## TiSiO4 (space group Cmmm), -3% (001) biaxial strain
PET-MAD-S 1.6 (machine-learned potential) results
remark: without LO-TO splitting
highest zone-center phonon: 931 cm-1

## In3P2Sb (space group I-4m2), on the lattice of In3As2Sb
PBEsol results
remark: without LO-TO splitting
highest zone-center phonon: 275 cm-1
expt.: In3P2Sb (alloy, F-43m): highest zone-centre phonon = 295 cm⁻¹ (film, room-temperature Raman scattering)

## HfBa2O4 (space group I4/mmm)
optB88-vdW results
remark: without LO-TO splitting
highest zone-center phonon: 541 cm-1

## CuNb3 (space group Pm-3m)
PET-OMat-S (machine-learned potential) results
remark: without LO-TO splitting
highest zone-center phonon: 227 cm-1

## rock-salt VC (space group Fm-3m), under 3 GPa pressure
LDA results
remark: without LO-TO splitting
highest zone-center phonon: 595 cm-1

## CdCu (space group Pm-3m)
r²SCAN results
remark: without LO-TO splitting
highest zone-center phonon: 164 cm-1

## zinc-blende HgSe, -1.2% (001) biaxial strain
Stillinger-Weber (force field) results
remark: without LO-TO splitting
highest zone-center phonon: 219 cm-1
expt.: unstrained HgSe (F-43m): highest zone-centre phonon = 132 cm⁻¹ (far-infrared reflectivity)

## In2AsSb (space group Pmn21)
PET-OMat-S (machine-learned potential) results
remark: without LO-TO splitting
highest zone-center phonon: 198 cm-1

## NbSe2, isolated sheet
MACE-MPA-0 (machine-learned potential) results
remark: without LO-TO splitting
highest zone-center phonon: 288 cm-1

## elpasolite Cs2LiYCl6 (space group Fm-3m), +1% uniaxial strain along [110]
PBEsol results
remark: without LO-TO splitting
highest zone-center phonon: 280 cm-1

## CaSrNa5P3 (space group I-4m2)
PET-OMat-S+D3(BJ) (machine-learned potential) results
remark: without LO-TO splitting
highest zone-center phonon: 261 cm-1

## SnPBr (space group P3m1), under 2 GPa pressure
r2SCAN+rVV10 results
remark: without LO-TO splitting
highest zone-center phonon: 326 cm-1

## ZnMgO2 (space group P-4m2), under 8 GPa pressure
PBEsol results
remark: without LO-TO splitting
highest zone-center phonon: 594 cm-1

## SnGeO4 (space group P21/c), +0.8% (001) biaxial strain
PBEsol results
remark: without LO-TO splitting
highest zone-center phonon: 682 cm-1

## GeIn2S2Te2 (space group Imm2)
PET-MAD-S 1.6 (machine-learned potential) results
remark: without LO-TO splitting
highest zone-center phonon: 276 cm-1

## ZnCdNi4O8 (space group F-43m)
MACE-MPA-0 (machine-learned potential) results
remark: without LO-TO splitting
highest zone-center phonon: 608 cm-1